colquiriite-type LiCaCrF6: theory against experiment

Lattice constant c: calculated: PBE+U 9.895 Å; DFT (PBEsol) 9.762 Å | lab: 9.72 Å (LiCaAlF6 type)
Lattice constant a: calculated: DFT (PBEsol) 5.084 Å; PBE+U 5.182 Å | lab: 5.09 Å (powder X-ray diffraction); 5.095 Å (LiCaAlF6 type)